We ran an estimate of Ce³⁺'s light (PBEsol ΔSCF and a learned potential's force constants, scaled to measurement) on Rb₂CaH₂F₂ (I4/mmm) and found that its estimated photon energy of 5d → 4f emission from trivalent cerium is 3.01 eV.
When CuGaTeS (I2₁2₁2₁) is calculated with a fit to the RPA's screening (on r2SCAN's bands), the range-separation parameter is 1.23 Å⁻¹.
We ran DFT (r2SCAN) on Zr₄W₃Mo₃Si₂ (P6̄m2) and found that its rigidity modulus is 77 GPa and its tensile modulus is 204 GPa.
When hollandite TiO2 (I4/m) is calculated with DFT (r2SCAN), the net magnetization is 0.0 Bohr magnetons per atom.
When ordered GeTe₀.₂₅Se₀.₇₅ (R3m) is calculated with r2SCAN+rVV10, the mean atomic volume is 24 Å^3/atom.
We ran DFT (PBEsol) on Ag (C2/m) and found that its calculated energy band gap is 0.0 eV. In the lab, Ag (Fm-3m) shows a band gap of 0 eV (a metal, no gap).
We ran hybrid DFT (HSE06) on CrAsO₄ (I4₁md) and found that its maximum local magnetic moment is 2.38 μ_B, its net magnetization is 0.00 T and its E(lowest non-FM order) − E(FM) is -12 meV per magnetic atom.
When Ti12Ni36C (P4mm) (no spin) is calculated with DFT (r2SCAN), the D_calc is 8.07 g/cm^3, the cohesive energy is 5.11 eV per atom and the D(EF) is 0.393 per eV per atom.
When CuScTiO4 (C2/m) is calculated with r2SCAN+U, the mean atomic volume is 14 Å^3/atom.
When an interstitial H atom (Hᵢ) in Li₂Ca₂MgSn₂Te₆ (R3m) is calculated with the study of a defect (r2SCAN+rVV10, against HSE06's band edges), the energy of formation of the defect with the Fermi energy at the gap centre, in the growth limit that favours it is 1.40 eV.
We ran DFT (PBEsol) on Hf₂ZrC₂N (P4/nmm) and found that its net magnetization is 0.0 Bohr magnetons per atom.
When Sr3GeI2 (C2/m) is calculated with hybrid DFT (HSE06), the calculated minimum direct band gap is 1.10 eV.